Computed values

With PET-OMat-S+D3(BJ) (machine-learned potential), we obtain for AlAsBiIn (space group Cm, monoclinic) a bulk modulus of 47 GPa.
Calculations on FeHfTi2 (space group P4/mmm, tetragonal) with DFT-LDA yield a bulk modulus of 151 GPa.
Calculations on CGe3Si4 (space group P-43m, cubic) with PET-MAD-S 1.6 (machine-learned potential) yield a bulk modulus of 102 GPa.
Calculations on GaIn3N4 (space group P-43m, cubic) with PET-MAD-S 1.6 (machine-learned potential) yield a bulk modulus of 149 GPa.
Calculations on Ge2PbSi20Sn (space group P1, triclinic) with GFN1-xTB (tight binding) yield a bulk modulus of 76 GPa.
With PET-OMAD-S (machine-learned potential), we obtain for Zr3RhCu2 (space group Cmmm) a bulk modulus of 129 GPa.
With rVV10+SOC, we obtain for rock salt PbS a bulk modulus of 54 GPa. In experiments on it, the bulk modulus is 58.6 GPa (295 K, Voigt-Reuss-Hill average of measured elastic constants).
Calculations on IrNi (space group P4/mmm, tetragonal) with SevenNet-l3i5 (machine-learned potential) yield a bulk modulus of 261 GPa.
With DFT (PBEsol), we obtain for Bi2PdPtY2 (space group R3m, rhombohedral) a bulk modulus of 95 GPa.
Calculations on ZnCdO2 (space group P-4m2) with DFT (PBEsol) yield a bulk modulus of 123 GPa.
With r2SCAN meta-GGA, we obtain for InAlGaAs3 (space group C2221) a bulk modulus of 68 GPa.
With DFT (PBEsol), we obtain for Hf3N4Zr (space group Pm-3m, cubic) a bulk modulus of 282 GPa.
Calculations on gamma-BrCu (space group F-43m, cubic) with DFT (PBEsol) yield a bulk modulus of 55 GPa. Experimentally, it has a bulk modulus of 39 GPa (zincblende).
Calculations on C2HfSi (space group P3m1, trigonal) with DFT (PBEsol) yield a bulk modulus of 173 GPa.
Calculations on Al2F9In (space group P-3m1, trigonal) with PET-MAD-S 1.6 (machine-learned potential) yield a bulk modulus of 118 GPa.
Calculations on Ni8SnGeSi6 (space group Amm2) with MACE-MPA-0 (machine-learned potential) (remark: doubtful: it relaxed to a cell whose proportions differ from the given one's by over 8%) yield a bulk modulus of 158 GPa.
Calculations on RbK2AuO (space group P4/mmm) with PW91 yield a bulk modulus of 18 GPa.
With PET-OMAD-S (machine-learned potential), we obtain for AlAs2BIn2Sb2 (space group Amm2, orthorhombic) a bulk modulus of 59 GPa.
With PET-MAD-S 1.6 (machine-learned potential), we obtain for WMoC (space group I-4m2) a bulk modulus of 297 GPa.
Calculations on YGaO3 (space group R32) with DFT (PBEsol) yield a bulk modulus of 173 GPa.
With r2SCAN meta-GGA, we obtain for AlAsGaSb (space group Pm, monoclinic) a bulk modulus of 62 GPa.
With MACE-MPA-0+D3(BJ) (machine-learned potential), we obtain for Al5GaIn2O12 (space group P1, triclinic) a bulk modulus of 164 GPa.
Calculations on CN5NbTa4W (space group Pm, monoclinic) with PET-OMat-S (machine-learned potential) yield a bulk modulus of 307 GPa.
With PET-MAD-S 1.6 (machine-learned potential), we obtain for Sr2AlInSn2 (space group P63mc) a bulk modulus of 38 GPa.